First-principles data

silicon carbide (SiC) (P42/mnm), ε_biax = +1.6% in the (001) plane by r2SCAN -> lattice constant a 5.372 Å, lattice constant c 3.062 Å, density 3.014 g/cm³, mean distance to the nearest neighbour 1.870 Å, shortest distance from Si to its first shell of neighbours 1.870 Å, longest distance from Si to its first shell of neighbours 1.927 Å [experiment: unstrained SiC (alpha, wurtzite, P63mc): density = 3.21 g/cm³ (300 K)]
ordered PbS0.25Se0.5Te0.25 (Pmm2) by r2SCAN -> lattice constant a 4.381 Å, lattice constant b 6.252 Å, lattice constant c 8.918 Å, density 7.794 g/cm³, mean distance to the nearest neighbour 2.992 Å, mean distance from Pb to its 6 nearest neighbours 3.131 Å
Cs2Au2ZnHgTe4 (C222) by GW (G0W0 from PBE) -> calculated band gap 1.81 eV
orthorhombic antimony triselenide, ε_biax = -1% in the (100) plane by HSE06+D3 -> calculated smallest direct gap 1.424 eV, energy relative to the unstrained cell 1.282 meV/atom, mean in-plane stress, positive in tension -0.695 GPa [experiment: unstrained Sb2Se3 (orthorhombic, Pnma): smallest direct gap = 1.17 eV (298 K)]
Ag4CdN2 (R-3m) by PET-OMAD-S (machine-learned potential) -> lowest optical phonon at the zone centre (negative if imaginary) -130.3 cm⁻¹
γ′-Ni3Al (Pm-3m), -0.8% biaxial strain in the (001) plane by r2SCAN+rVV10 -> calculated band gap 0.00 eV [experiment: unstrained Ni3Al (Cu3Au type, Pm-3m): band gap = 0 eV (a metal, no gap)]
ordered AlAs0.75Sb0.25 (P3m1) by PBEsol -> mean electron effective mass 0.14 electron masses
PtMnSe4 (P2/m) by HSE06 (remark: not the ground state) -> calculated band gap 0.00 eV
YInSc2Te2 (P4mm) by r2SCAN -> lowest optical phonon at the zone centre (negative if imaginary) 29.55 cm⁻¹
N2S3O2 (C2/c), at 4 GPa by r2SCAN+D3(BJ) -> lattice constant a 15.64 Å, lattice constant b 4.290 Å, lattice constant c 5.956 Å, density 2.620 g/cm³, mean distance to the nearest neighbour 1.513 Å, shortest distance from S to its first shell of neighbours 1.471 Å [experiment: N2S3O2 (C2/c): a = 16.329, b = 4.518 Å (X-ray structure determination, on the paper's own axes)]
MgScPdNi (F-43m) by SOGGA -> lowest optical phonon at the zone centre (negative if imaginary) 119.1 cm⁻¹
ordered Ga0.5In0.5As0.75Sb0.25 (Fmm2) by PBEsol -> transverse speed of sound in a polycrystal 2.324 km/s, elastic Debye temperature 257.5 K